Simulation summary

Crystal	Space group	System	Method	Remark	Result	lab value
InGa5P6	Cm, #8	-	DFT (LDA)	doubtful: it includes the strain energy of another functional's geometry	formation energy from the elements -0.33 eV atom⁻¹	-
alpha-CsSnI3	Pm-3m	-1.2% uniaxial strain along [111]	PBE+D3+SOC	doubtful: the gap is so narrow that the bands may be crossed or inverted	theoretical E_gap 0.06 eV	-
Ga3Al4As7	R3m, #160	ordering with R3m symmetry, 43% of pairs unlike	r2SCAN+rVV10	doubtful: it includes the strain energy of another functional's geometry	formation energy from the elements -0.52 eV atom⁻¹	-
cubic tricesium hexafluoroaluminate	Fm-3m, #225	+0.5% strain applied along the [110] axis	DFT-PBEsol	-	lowest q = 0 optical phonon frequency ν_opt (minus sign if imaginary) -48.17 1/cm; average high-frequency dielectric constant 2.332; directionally averaged long-wavelength refractive index 1.527	-
Ge2SiN4	P2_1/m, #11	+2% strain applied along the [100] axis	SevenNet-l3i5 (machine-learned potential)	-	average volume per atom 12.1 Å³ per atom	-
In4AlP3As2	R3m, #160	-	PET-OMat-S (machine-learned potential)	-	polycrystalline shear modulus in the Voigt-Reuss-Hill approximation 30.17 GPa; modulus of elasticity (Hill average) 76.95 GPa; C11 102.1 GPa; C12 37.05 GPa; C13 30.45 GPa; C33 113.5 GPa	-
Sc2Sb2SeS2Te3	-	two-dimensional structure	DFT-PBE	-	direction-averaged hole mass m_h (harmonic mean) 0.641 m_e	-
NaCoZr2Cl11	C2/m, #12	-	DFT-PBE	doubtful	electron effective mass m* 3.33 m_e	-
CrSi2-type tantalum digermanide	-	biaxial ε_∥ = +2.25%, (0001) plane	DFT-PBEsol	-	average volume per atom 16.4 Å³ per atom	unstrained TaGe2 (P6222): volume 15.79 Å³/atom (diffraction)
zinc(II) oxide	-	biaxial ε_∥ = +0.75%, (0001) plane	revTPSS	-	theoretical minimum vertical band gap 0.704 eV	unstrained ZnO (P63mc): band gap 3.2 eV (bulk)
MnFeNi2	Pmmm	-	MEAM (force field)	-	average volume per atom 11.6 Å³ per atom	-
Hf3ZrO8	P-4m2	at 6 GPa	LAK	-	theoretical minimum vertical band gap 5.140 eV	-
WSeTe	-	sheet, +1.2% biaxial strain in its plane	Stillinger-Weber (force field)	-	lowest q = 0 optical phonon frequency ν_opt (minus sign if imaginary) 130.4 1/cm	-
TaWCrC	P3m1, #156	-	rSCAN	-	theoretical E_gap 0.00 eV	-
alpha-CsCl	Pm-3m	-0.75% biaxial strain in the (001) plane	DFT-PBEsol	-	average volume per atom 33.4 Å³ per atom	unstrained CsCl (Pm-3m): volume 34.84 Å³/atom (diffraction)
AgMnAsS3	Cc, #9	-	DFT-PBE	not the ground state	net magnetic moment μ 0.83 Bohr magnetons per atom	-